Crystal	Space group	Case	measured	Functional	Remark	Result
triclinic manganese monoxide	#1	-	MnO (Fm-3m): ordered moment 4.58 μB (for Mn)	r2SCAN+U	-	largest local moment 3.96 Bohr magnetons; μ_0M_s 0.21 T; energetic preference for ferromagnetism over the lowest-lying alternative ordering -150 meV per magnetic atom
ZnBeSi2O6	C222	-	-	DFT-r2SCAN	-	electronic part of the relative permittivity at the r²SCAN level 2.54
tetragonal ZrThC2	#141	no spin	-	DFT-r2SCAN	-	shear modulus G 87 GPa; Young's modulus 223 GPa
monoclinic Fe2Cs6O5	#12	-	-	r2SCAN+rVV10	-	ΔEf -1.5 eV atom⁻¹
trigonal AlCo2Si2	#164	-	-	the RPA on formation and cohesion (on PBEsol's orbitals)	from ferromagnetic hcp Co	RPA formation energy -0.42 eV atom⁻¹
Li4Ag2F11	Amm2	-	-	DFT-r2SCAN	-	density 3.67 g/cm3; ΔE vs. competing phases 49 meV/atom; cohesion energy 3.31 eV atom⁻¹
β-Zn2BaAs2	#139	-	band gap 0.23 eV (tetragonal ThCr2Si2-type (beta), ceramic, four-probe dc conductivity)	DFT-HSE06	-	calculated VBM–CBM gap 0.3 eV
tetragonal FeCuLuBaO5	#99	-	-	r2SCAN linear response, mean field	-	linear-response MFA antiferromagnetic transition temperature T_N 815 K
Tl3BiCl6	P21/c	-	-	r2SCAN+rVV10	-	ΔEf -1.2 eV atom⁻¹
orthorhombic ZnBa2P2	#72	-	-	LAK	-	magnetic moment 0.0 μ_B/atom
tetragonal ordered Mg0.5Zn0.5O	#141	-	-	DFT-r2SCAN	-	ΔEf -2.3 eV atom⁻¹
orthorhombic calcium silicon nitride	#33	-	CaSiN2 (Pbca): volume 12.11 Å³/atom (150 K, diffraction)	DFT-HSE06	-	V/N 12 Å³ per atom
rhombohedral manganese tellurite	#161	-	-	r2SCAN+rVV10	-	V/N 14 Å³ per atom
monoclinic Co3Li5O8	#10	-	-	r2SCAN+U	-	density 4.44 g/cm3; ΔE vs. competing phases 7 meV/atom
Co3O2(BO3)	Pbam	-	-	r2SCAN+U	-	density 5.36 g/cm3; ΔE vs. competing phases 27 meV/atom
cubic HgSrCs2Br6	#225	-	-	r2SCAN+rVV10	-	ΔEf -1.7 eV atom⁻¹
tetragonal Cu2YKO4	#123	-	-	DFT-r2SCAN	-	magnetic moment 0.0 μ_B/atom
tetragonal MoOBr4	#79	-	-	r2SCAN+rVV10	-	ΔEf -0.9 eV atom⁻¹
tetragonal NiRb3O4	#121	-	-	DFT-r2SCAN	-	magnetic moment 0.0 μ_B/atom
MgCoGe	P4/nmm	no spin	-	DFT-r2SCAN	-	shear modulus G 57 GPa; Young's modulus 145 GPa
tetragonal K2BF4Cl	#115	-	-	DD-r2SCANH	-	offset of the lowest direct gap above the band gap computed with DD-r²SCANH 0.07 eV
orthorhombic AuGdBaTe3	#63	-	-	DFT-PBE	-	density 7.35 g/cm3; ΔE vs. competing phases -45 meV/atom; cohesion energy 3.91 eV atom⁻¹
monoclinic LiCs2As7	#4	-	-	r2SCAN+rVV10	-	magnetic moment 0.0 μ_B/atom
monoclinic BiSrBaS4	#4	-	-	r2SCAN+rVV10	-	ΔEf -1.5 eV atom⁻¹